Compound  Symmetry  Case  Functional  Calculated band gap [eV]  measured
alpha-PtO₂  P3̄m1  nanosheet, 3 monolayers  r2SCAN+D3(BJ)  1.73  PtO2 (P-3m1): band gap = 1.8 eV (nanostructure, quoted from Jin et al.)
MoW₂Se₃Te₃  Cm  -  r2SCAN+D3(BJ)  0.95  -
(112̄0)-oriented GaAl₃N₄ surface  R3̄m  5.8 Å thick layer  PBE  0.27  Al0.75Ga0.25N (alloy, wurtzite, P63mc): band gap = 5.25 eV (film, 300 K, deep-UV photoluminescence)
2H-AlP  -  -  r2SCAN+D4  2.29  AlP (zincblende, F-43m): band gap = 2.4 eV (indirect)
beta-cristobalite SiO2  I-42d  (110) surface, 8.9 Å film  PBE0@PBE  6.27  bulk SiO2 (quartz, P3121): band gap = 9.0 eV (approximate)
zinc blende SiGe  -  -  HSE06  1.19  Si0.5Ge0.5 (alloy, amorphous): optical gap = 1.45 eV (film, hydrogenated a-Si,Ge:H, about 50 at.% Ge, glow discharge, Tauc plot)
In₃Ga₂As₃Sb₂  R3m  -  HSE06  0.00  -
Ga2TaNbO8  I-42d  -  PBEsol  2.12  -